Nb2V2SrO9 (Aea2, #41) by r²SCAN → net magnetic moment μ 0.00 μB per atom
TiTaO4 (P21/c, #14) by MACE-MPA-0 (machine-learned potential) (remark: without LO-TO splitting) → top zone-centre optical mode 664 cm^-1
ZnMnHf (Ama2, #40) by PBE → calculated energy gap 0.00 eV
VCoS4 (Cmmm, #65) by PW91 → formation energy -0.63 eV per atom
SnGaYMgN4 (Pm, #6) by PBEsol (remark: without LO-TO splitting) → top zone-centre optical mode 646 cm^-1
MoTiSSe3 (P3m1, #156) by PBE+D3(BJ) → formation energy -0.89 eV per atom
CdTeMoO6, freestanding sheet, -3% uniaxial strain in its plane, at right angles to a shortest lattice vector by PBEsol → energy relative to the unstrained structure 1.751 meV per atom, uniaxial stress (tension positive) -1.451 N/m
cubic double perovskite GaSr2SbO6, +1% biaxial strain in the (110) plane by HSE06@PBE → calculated energy gap 2.61 eV [lab value: unstrained GaSr2SbO6 (B-site ordered tetragonal double perovskite, I4/m): band gap 3.83 eV (powder, 300 K, diffuse reflectance)]
Cd2Ta (Cmmm, #65) by PBE → DOS near EF (about ±0.2 eV) 0.400 states/eV per atom
Cd2SeTe (R3m, #160), +1% biaxial strain in the (0001) plane by PBEsol → perpendicular strain ε⊥ along the (0001) normal -0.875 %
D022 Al3Ta by RPBE → DOS near EF (about ±0.2 eV) 0.166 states/eV per atom, average Fermi velocity 3.449 10⁵ m/s
Ta2Si3C5 (R3m) by MACE-MPA-0 (machine-learned potential) → elastic constant C11 211.5 GPa, elastic constant C12 217.1 GPa, elastic constant C13 126.7 GPa, elastic constant C33 342.1 GPa, elastic constant C44 -820.8 GPa
ZnPtLa2Ge2 (P-6m2, #187) by PBE → formation energy -0.87 eV per atom
VTaSe5 (Pm, #6) by PET-OMAD-S (machine-learned potential) (remark: doubtful: it relaxed to a cell whose proportions differ from the given one's by over 8%; without LO-TO splitting) → top zone-centre optical mode 431 cm^-1
SnGe2O3 (I4/mmm, #139) by PBEsol → calculated density 5.080 g/cc, mean nearest-neighbor separation 2.033 Å, a-axis length 3.257 Å, lattice parameter c 19.22 Å, ⟨dNN⟩ (O site, 6-fold coordination) 2.430 Å
Al2AsSb (R3m, #160), +2.4% biaxial strain in the (10-10) plane by PBE → min. optical phonon freq. at Γ (imag. as negative) 61.52 cm^-1
rock salt ScN (Fm-3m, #225), +1% biaxial strain in the (001) plane by PBEsol → min. optical phonon freq. at Γ (imag. as negative) 275.2 cm^-1
HgCdSeTe (Pmm2, #25) by PW91 → formation energy -0.37 eV per atom
CeSrO3 (P3m1, #156) by PBEsol+U → orientationally averaged effective hole mass (harmonic average) 3.036 m_e, GH 37.01 GPa, modulus of elasticity (Hill average) 100.1 GPa, elastic constant C11 197.7 GPa, elastic constant C12 131.8 GPa
ScBSF4 (F-43m) by PBEsol → formation energy -2.30 eV per atom
Ag2AuSb (P3m1, #156) by PBE → formation energy 0.12 eV per atom
Co3Fe (Pm-3m) by PBE → net magnetic moment μ 1.86 μB per atom
NiPdPtFe (Pmmm, #47) by PBE → DOS near EF (about ±0.2 eV) 0.812 states/eV per atom, average Fermi velocity 3.113 10⁵ m/s, DOS spin polarization near EF -56.54 %, maximum spin magnetic moment on a single atom 3.068 μB
LuLaTa2O8 (P2) by MACE-MPA-0 (machine-learned potential) (remark: without LO-TO splitting) → top zone-centre optical mode 772 cm^-1
BiCoTe (P2/m, #10) by PBE → average volume per atom 22.7 Å³ per atom
NaLiNb2O6 (R3), +3.6% biaxial strain in the (0001) plane, other dimensions held by PBEsol (remark: doubtful) → orientationally averaged effective hole mass (harmonic average) 2.750 m_e
SnSi4C5 (P3m1) by PBE+D2 → orientationally averaged effective hole mass (harmonic average) 0.610 m_e
Ti2Cl3I3 (Amm2), -0.5% uniaxial strain along [100] by PBE+D3(BJ) → longest Ti bond length in the first coordination shell 3.015 Å, mean transverse normal strain 0.084 %
Sc2GaN3 (P-3m1) by GW (G0W0 from LDA) → calculated energy gap 1.95 eV
V2CaAs2 (P-3m1, #164), +0.75% biaxial strain in the (0001) plane by PBE → calculated energy gap 0.00 eV
rock-salt GaTe (Fm-3m), at 4 GPa by LDA → average volume per atom 22.4 Å³ per atom [lab value: GaTe (C2/m) at ambient pressure: volume 29.94 Å³/atom (diffraction)]
LaYAl2O6 (P4/mmm) by MACE-MPA-0 (machine-learned potential) → min. optical phonon freq. at Γ (imag. as negative) -62.90 cm^-1